Calculated properties

With WC, we obtain for the (101̄0) TiTa₂C₃ surface (P3̄m1) (d_slab = 10.8 Å) a density of states within about 0.2 eV of the Fermi level of 0.295 states/eV per atom.
Calculations on ordered GeS₀.₅Se₀.₅ (Pm) with DFT (LDA) yield a computed band gap of 0.79 eV. In the lab, GeS0.5Se0.5 (alloy, Pnma) shows a band gap of 1.28 eV (optical absorption).
Calculations on CdZn4Se5 (I-4m2) with DFT-PBEsol yield a volume of 23.4 Å³/atom.
Calculations on the (0 1 0) CuAgS₂ surface (P2₁/c) (d_slab = 7.0 Å) with PBEsol+D3(BJ) (remark: doubtful: it includes the strain energy of another functional's geometry) yield a surface energy of 0.96 J/m2.
With DFT-PBE, we obtain for Ti₂ZrN₃ (Immm) a lattice constant a of 3.090 Å, a lattice constant b of 4.395 Å, a lattice constant c of 9.282 Å, a density of 6.032 g/cm³, a mean distance to the nearest neighbour of 2.142 Å and a shortest distance between two atoms of 2.114 Å.
Calculations on a S atom occupying a Sb lattice site (SSb) (site 6 of 6) in AlGa₃In₂Sb₆ (P3m1) (on 1 of 18 sublattice sites) with DFT-r2SCAN yield a lattice constant a of 4.455 Å, a lattice constant c of 21.56 Å, a mean distance from the doped site to its 4 nearest neighbours of 2.583 Å and a change in volume per atom of -0.479 %.
With DFT-PBEsol, we obtain for ordered K₀.₅Na₀.₅H (P4/mmm) a volume of 18.3 Å³/atom.
With DFT-PBE, we obtain for PtBi2 (P31m) a volume of 27.1 Å³/atom. Measurements on PtBi2 (Pa-3) find a volume of 25.09 Å³/atom (diffraction).